GLLB-SC predicts that wurtzite magnesium selenide (biaxially strained by -1% in the (0001) plane) has a calculated smallest direct gap of 5.124 eV. Experiment gives unstrained MgSe (zinc blende, F-43m) a band gap of 4.05 eV (300 K).
PET-MAD-S 1.6 (machine-learned potential) predicts that bcc vanadium metal (biaxially strained by -0.5% in the (001) plane) has a volume of 13 Å³/atom. Measurements on unstrained V (Im-3m) find a volume of 13.88 Å³/atom (diffraction).
PET-OMAD-S (machine-learned potential) predicts that copper aluminium ditelluride (space group I4̄2d, No. 122) has a volume of 27 Å³/atom.
r²SCAN predicts that Li₃Ga₂ (space group R3̄m, No. 166) ([0001]–[112̄0] shear strain: +5.4%) has an electron-phonon coupling constant λ of 0.374 and an electrons' mean free path at 300 K of 12.61 nm.
GGA-PBEsol predicts that GaBPSb (space group P3m1, No. 156) (biaxially strained by +2% in the (0001) plane) has a hole mass (harmonic mean over directions) of 0.219 m_e, an energy relative to the unstrained cell of 10.58 meV/atom and a mean in-plane stress, positive in tension of 4.312 GPa.
PET-OMAD-S (machine-learned potential) predicts that L12 AuAg3 (space group Pm-3m) has a longitudinal speed of sound in a polycrystal of 3.705 km/s, a transverse speed of sound in a polycrystal of 1.790 km/s and an elastic Debye temperature of 234.6 K.
r²SCAN gives MgZnO₂ (space group P3m1, No. 156) (remark: doubtful) a hole mass (harmonic mean over directions) of 0.858 m_e.
PBEsol on HSE06 bands + SOC predicts that cubic zinc(II) sulfide (under uniaxial strain of +2% in the [110] direction) has an electron mobility at 300 K (mean over directions) of 450.8 cm²/(V s), an electron mobility at 300 K (along the stress) of 468.4 cm²/(V s), an electron mobility at 300 K (across the stress, on average) of 442.0 cm²/(V s), a hole mobility at 300 K (mean over directions) of 52.36 cm²/(V s), a hole mobility at 300 K (along the stress) of 39.01 cm²/(V s) and a hole mobility at 300 K (across the stress, on average) of 59.03 cm²/(V s). In the lab, unstrained ZnS (zincblende, F-43m) shows an electron mobility of 140 cm²/(V s) (293 K). In the lab, unstrained ZnS (β, zincblende, F-43m) shows a hole mobility of 10 cm²/(V s).
r²SCAN predicts that β-cristobalite silicon(IV) oxide (space group I4̄2d, No. 122) (biaxially strained by +3% in the (001) plane) has a volume of 16 Å³/atom. Experiment gives unstrained SiO2 (P3121) a volume of 12.58 Å³/atom (diffraction).
Stillinger-Weber (force field) predicts that zincblende cadmium(II) selenide (+1.6% biaxial strain in (001), no Poisson relaxation) has an energy relative to the unstrained cell of 5.349 meV/atom and a mean in-plane stress, positive in tension of 1.878 GPa.
PET-OMAD-S (machine-learned potential) predicts that W₄Ti (space group R3̄m, No. 166) has a bulk modulus of 250 GPa.
GGA-PBE gives B2 KCl (space group Pm-3m) a mean electronic relative permittivity of 2.550, a long-wavelength refractive index (mean over directions) of 1.597 and a birefringence (extraordinary less ordinary index) of 0.000. As measured, KCl (Fm-3m) has a refractive index of 1.5 (rounded value). As measured, KCl (phase not stated) has an electronic permittivity of 2.2 (from n squared).
GGA-PBEsol predicts that Heusler NbRu₂Al has a density of states within about 0.2 eV of the Fermi level of 0.082 states/eV per atom, a shear modulus (Hill average) of 126.1 GPa, a Young's modulus (Hill average) of 324.0 GPa, an elastic constant C11 of 431.7 GPa, an elastic constant C12 of 160.2 GPa and an elastic constant C44 of 120.0 GPa.
GGA-PBEsol gives rock-salt HfN (space group Fm-3m) (remark: doubtful) an electron-phonon coupling constant λ of 0.724.
GGA-PBEsol gives marcasite-type RuAs2 (space group Pnnm) (at 6 GPa) a longest distance from As to its first shell of neighbours of 2.467 Å and a change in volume of -3.255 %.
GGA-PBEsol gives NaCl-type lithium iodide (biaxially strained by +1.5% in the (001) plane) a lowest optical phonon at the zone centre (negative if imaginary) of 130.0 cm⁻¹.
HSE06@PBE gives rocksalt barium monosulfide (at a pressure of 0.5 GPa) a calculated smallest direct gap of 3.120 eV. Measurements on BaS (NaCl structure, Fm-3m) at ambient pressure find a smallest direct gap of 3.94 eV (2 K, at X).
GGA-PBEsol predicts that ferroelectric lithium metaniobate (remark: without LO-TO splitting) has a top optical phonon of 877 cm-1. As measured, LiNbO3 (R-3) has a highest zone-centre phonon of 738 cm⁻¹ (powder, Raman scattering).
GGA-PBEsol gives antifluorite diberyllium carbide (biaxially strained by -0.8% in the (001) plane) a longitudinal speed of sound in a polycrystal of 14.72 km/s, a transverse speed of sound in a polycrystal of 9.882 km/s and an elastic Debye temperature of 1716 K.
GGA-PBEsol predicts that GaAl₂N₃ (space group P3m1, No. 156) has a lattice constant a of 3.125 Å, a lattice constant c of 7.654 Å, a density of 4.250 g/cm³, a mean distance to the nearest neighbour of 1.901 Å, a shortest distance from Al to its first shell of neighbours of 1.887 Å and a longest distance from Al to its first shell of neighbours of 1.907 Å.
MACE-MPA-0 (machine-learned potential) predicts that Ru₃Rh (space group P6̄m2, No. 187) has an energy of formation of 0.0 eV/atom.
GGA-PBEsol predicts that WMoGe (space group R3m, No. 160) has an elastic constant C13 of 161.8 GPa, an elastic constant C33 of 389.3 GPa, an elastic constant C44 of 37.89 GPa, a Drude plasma energy (mean over directions) of 3.826 eV, a Drude plasma energy (in the basal plane) of 4.063 eV and a Drude plasma energy (along c) of 3.302 eV.
PET-OMAD-S (machine-learned potential) gives Cu2Sb (space group P4/nmm) a bulk modulus of 98 GPa.
GGA-PBEsol predicts that LaAl₄ (space group I4/mmm, No. 139) has a resistivity times mean free path, ρλ (along c) of 10.33 10⁻¹⁶ Ω m².